| Compound | Symmetry | Case | experiment | Theory | Remark | Result |
|---|---|---|---|---|---|---|
| H4CrO2Br2 | C2/m | - | - | DFT-HSE06 | doubtful: it relaxed to a cell whose proportions differ from the given one's by over 8% | formation energy -1.15 eV/atom |
| Sc2InAlN4 | R3m | - | - | DFT-PBEsol | - | elastic Debye temperature 737.9 K |
| YAlF6 | Fm-3m | - | - | DFT-r2SCAN | - | electron effective mass 0.63 m_e |
| Ti2W2CN | Imm2 | - | - | DFT-r2SCAN | - | density of states within about 0.2 eV of the Fermi level 0.609 states/eV per atom; Drude plasma energy (mean over directions) 4.310 eV; resistivity times mean free path, ρλ (mean over directions) 10.55 10⁻¹⁶ Ω m² |
| RuAl2 | Fddd | - | - | mBEEF | - | volume 13.6 Å³/atom |
| ZnHgSeTe | P3m1 | +3% biaxial strain in the (001) plane | - | DFT-PBEsol | - | volume 29.4 Å³/atom |
| V2GeSn | Pmm2 | - | - | DFT-r2SCAN | - | density of states within about 0.2 eV of the Fermi level 0.767 states/eV per atom |
| YAuAgAl | F-43m | - | - | PET-OMat-S (machine-learned potential) | - | shear modulus (Hill average) 12.69 GPa; Young's modulus (Hill average) 36.39 GPa; elastic constant C11 106.6 GPa; elastic constant C12 83.96 GPa; elastic constant C44 13.71 GPa; Poisson's ratio (Hill average) 0.434 |
| Na2LiPO4 | I-42m | - | - | DFT-PBEsol | - | elastic Debye temperature 425.2 K |
| GeSc2Te4 | R3m | - | - | DFT-HSE06 | - | calculated band gap 0.00 eV |
| scheelite-type lutetium orthovanadate | - | at 10 gigapascals | LuVO4 (I41/amd) at ambient pressure: band gap 3.8 eV (single crystal) | HSE12s | - | calculated smallest direct gap 4.790 eV |
| Mg6AlSn | P4/mmm | - | - | DFT (LDA) | - | density of states within about 0.2 eV of the Fermi level 0.418 states/eV per atom |
| CaCdO2 | P3121 | - | Cd0.5Ca0.5O (alloy, Fm-3m): optical gap 2.83 eV | WC | - | calculated band gap 1.58 eV |
| Ti2CAs | R-3m | - | - | DFT-r2SCAN | - | formation energy -0.96 eV/atom |
| MgAl2SiO6 | R-3 | - | - | DFT-r2SCAN | - | density 3.776 g/cm³; mean distance to the nearest neighbour 1.829 Å; lattice constant a 4.878 Å; lattice constant c 12.95 Å; mean distance from the Al site to its 3 nearest neighbours 1.831 Å |
| Si5C3Ge2 | I-4m2 | +0.8% biaxial strain in the (001) plane | - | DFT-HSE06 | doubtful | energy relative to the unstrained cell 0.882 meV/atom |